Tersoff (force field) predicts that B4 ZnO (-1.5% (0001) biaxial strain) has an atomic volume of 11.6 A^3/atom. In the lab, unstrained ZnO (P63mc) shows a volume of 11.90 Å³/atom (293 K, diffraction).
PBEsol predicts that orthorhombic BiP3Se2Te4 (space group Imm2, no. 44) has an atomic volume of 24.4 A^3/atom.
HSE06@PBE gives bütschliite K2CaC2O6 (under uniaxial strain of +3% in the [1-100] direction) a computed Eg (direct) of 6.434 eV.
MACE-MPA-0 (machine-learned potential) predicts that monoclinic W3MoSi8 (space group C2/m, no. 12) has a bulk elastic modulus of 295 GPa.